aluminum orthoniobate (AlNbO4) in Cmmm
functional: PBEsol
calculated E_g: 1.4 eV

AlIn3P2As2 in P1
functional: r2SCAN
calculated E_g: 1.1 eV

ZnCdGe2P4 in I-4
functional: LDA
cell volume per atom: 20 Å³/atom

MoWSi4 in Cmmm
functional: PET-OMAD-S (machine-learned potential)
cell volume per atom: 13 Å³/atom

CoPd2Ni in Pmm2, (110) surface, 6.4 Å film
functional: WC
density of states within about 0.2 eV of the Fermi energy: 1.309 states/eV per atom
electron spin polarization in an energy window around E_F: -72.43 %
largest on-site spin moment: 2.060 μ_B

dilithium chromate (Li2CrO4) in Cmcm, vanadium dopant on a Cr site, V doping level: 25%
functional: AM05
M_tot per cell: 0.993 μ_B
largest on-site spin moment: 0.201 μ_B

diboron trioxide (B2O3) in R-3c, nanosheet, 3L
functional: rev-vdW-DF2
effective mass of electrons: 0.58 m_0

Ge3Si3N8 in Imm2, In dopant on a Si site (4-fold site), sublattice concentration 1/6
functional: PBE
lattice parameter along the a axis: 5.747 Å
cell length b: 5.802 Å
lattice parameter c: 8.222 Å
⟨d_NN⟩ (dopant site, 4-fold coordination): 2.082 Å
relative variation of the volume per atom: 5.145 %

TaNb in Pm-3m
functional: r2SCAN
cell volume per atom: 18 Å³/atom

2H graphite (carbon), nanosheet, 1L
functional: r2SCAN
remark: doubtful
vacuum work function: 4.3 eV
experiment: C (graphene monolayer, P63/mmc): work function 4.4 eV (monolayer, UPS)

lead monotelluride (PbTe), (001) slab, approximately 10 Å thick, with Cd on the outermost Pb sites
functional: LDA
remark: doubtful
density of states within about 0.2 eV of the Fermi energy: 0.466 states/eV per atom

yttrium hexaboride (YB6) in Pm-3m
functional: WC
density of states within about 0.4 eV of the Fermi energy: 0.119 states/eV per atom